Calculations on Br substituting for Se in HfSeTe in P3m1 (1 in 9) with PBE+D3(BJ) yield an a of 3.797 Å, a c-axis length of 6.393 Å, a mean dopant–neighbour distance over the 3 closest atoms of 2.796 Å and an atomic volume change ΔΩ/Ω0 of 0.594 %.
With DFT-PBE, we obtain for substitutional C on the N site (CN) in zirconium(III) nitride in I4/mmm (-0.75% equibiaxial strain parallel to (001), C doping level 6.25%) an a of 3.224 Å, a c-axis length of 4.619 Å, a mean dopant–neighbour distance over the 6 closest atoms of 2.276 Å and an atomic volume change ΔΩ/Ω0 of 0.235 %.
With DFT-PBE, we obtain for MgZnF4 in P-421m an a of 4.743 Å and a c-axis length of 6.272 Å.
With DFT-PBEsol, we obtain for substitutional Sr on the K site (SrK) (10-fold site) in K4ZnP2 (potassium zinc phosphide) in R-3m (1/16 substitution) an a of 5.570 Å, a c-axis length of 25.67 Å, a mean dopant–neighbour distance over the 10 closest atoms of 3.584 Å and an atomic volume change ΔΩ/Ω0 of -1.194 %.
Calculations on HfTi2N3 in P-3m1 with DFT-PBEsol yield an a of 3.055 Å and a c-axis length of 14.88 Å.
Calculations on substitutional Pd on the Ti site (PdTi) (site 2 of 2) in HfZrTi2O8 (hafnium zirconium titanium oxide) in Imm2 (1/6 substitution) with DFT-PBEsol yield an a of 6.672 Å, a b lattice parameter of 6.664 Å, a c-axis length of 6.187 Å, a mean dopant–neighbour distance over the 6 closest atoms of 2.007 Å and an atomic volume change ΔΩ/Ω0 of 0.220 %.
With DFT (LDA), we obtain for Cu2NI in I-4m2 an a of 3.534 Å, a c-axis length of 11.91 Å, a ρ_calc of 5.983 g/cm³, an average nearest-neighbour interatomic distance of 2.003 Å and a shortest interatomic contact of 1.812 Å.
Calculations on intermetallic CoNiCu in Imm2 with DFT-PBE yield an a of 2.499 Å, a b lattice parameter of 3.578 Å, a c-axis length of 7.528 Å, a ρ_calc of 8.940 g/cm³, an average nearest-neighbour interatomic distance of 2.487 Å and a shortest interatomic contact of 2.486 Å.
Calculations on CdZnSSe in P3m1 (biaxially strained by +1% in the ordered crystal's own (0001) plane) with DFT-PBE yield an a of 4.161 Å and a c-axis length of 6.707 Å.
With PBE+D3(BJ), we obtain for Cl substituting for Se in SiSe2 in Ibam (25% Cl) an a of 5.650 Å, a b lattice parameter of 9.736 Å, a c-axis length of 6.348 Å, a mean dopant–neighbour distance over the 2 closest atoms of 2.661 Å and an atomic volume change ΔΩ/Ω0 of 5.420 %.
With DFT-PBEsol, we obtain for Mg2CdZnO4 (magnesium cadmium zinc oxide) in P4mm an a of 3.107 Å, a c-axis length of 8.784 Å, a ρ_calc of 5.688 g/cm³, an average nearest-neighbour interatomic distance of 2.095 Å and a shortest interatomic contact of 2.030 Å.
With DFT-r2SCAN, we obtain for Na2ThF6 (sodium thorium fluoride) in P-62m an a of 5.947 Å, a c-axis length of 3.822 Å, a ρ_calc of 5.560 g/cm³, an average nearest-neighbour interatomic distance of 2.266 Å and a shortest interatomic contact of 2.259 Å.
In experiments on LaTiO3 (Pm-3m), a = 3.92 Å (diffraction). Calculations on cubic lanthanum titanium trioxide with DFT-PBE yield an a of 3.955 Å, a ρ_calc of 6.301 g/cm³, an average nearest-neighbour interatomic distance of 2.141 Å and an average bond length from Ti to its 6 closest atoms of 1.978 Å.
With DFT-PBE, we obtain for substitutional In on the Hg site (InHg) in wurtzite mercury(II) sulfide (1/18 substitution) an a of 4.246 Å, a c-axis length of 6.951 Å, a mean dopant–neighbour distance over the 4 closest atoms of 2.532 Å and an atomic volume change ΔΩ/Ω0 of 0.785 %.
Calculations on CdZn3S2Se2 in Cm (under +2.4% of biaxial strain in the (11-20) plane (on the ordered crystal's own axes)) with DFT-PBEsol yield an a of 7.026 Å, a b lattice parameter of 3.889 Å and a c-axis length of 13.52 Å.
Calculations on Co substituting for Cu (site 1 of 2) in Cu2InAlS4 in I-4 (1 in 8) with DFT-PBE yield an a of 5.468 Å, a c-axis length of 10.86 Å, a mean dopant–neighbour distance over the 4 closest atoms of 2.267 Å and an atomic volume change ΔΩ/Ω0 of -0.089 %.
Experiment gives GaSb (F-43m) a = 6.1 Å (cubic). Calculations on zinc blende gallium(III) antimonide with DFT-r2SCAN yield an a of 6.130 Å.
Calculations on Ga substituting for Si in stishovite (SiO2) in P42/mnm (1 in 8) with DFT-r2SCAN yield an a of 4.230 Å, a c-axis length of 2.709 Å, a mean dopant–neighbour distance over the 6 closest atoms of 1.912 Å and an atomic volume change ΔΩ/Ω0 of 3.590 %.
With DFT-PBEsol, we obtain for substitutional Mg on the In site (MgIn) in damiaoite (PtIn2) (x_Mg = 6.25%) an a of 6.353 Å, a mean dopant–neighbour distance over the 4 closest atoms of 2.760 Å and an atomic volume change ΔΩ/Ω0 of -0.338 %.
With DFT-PBE, we obtain for IrNiGeSi in Pmn21 an a of 3.542 Å, a b lattice parameter of 5.350 Å, a c-axis length of 6.025 Å, a ρ_calc of 10.23 g/cm³, an average nearest-neighbour interatomic distance of 2.388 Å and a shortest interatomic contact of 2.356 Å.
Calculations on InAlN2 (indium aluminum nitride) in Pna21 with DFT-PBE yield an a of 5.760 Å, a b lattice parameter of 6.694 Å, a c-axis length of 5.409 Å, a ρ_calc of 5.409 g/cm³, an average nearest-neighbour interatomic distance of 1.970 Å and a shortest interatomic contact of 1.899 Å.
With DFT-PBEsol, we obtain for TaSiC2 in P3m1 an a of 3.214 Å and a c-axis length of 16.32 Å.
With DFT-r2SCAN, we obtain for YNbO4 in P2/c an a of 5.107 Å, a b lattice parameter of 5.431 Å and a c-axis length of 5.312 Å.
Calculations on substitutional Li on the Na site (LiNa) in rock salt sodium fluoride (1/16 substitution) with DFT-PBEsol yield an a of 4.596 Å, a mean dopant–neighbour distance over the 6 closest atoms of 2.192 Å and an atomic volume change ΔΩ/Ω0 of -2.003 %.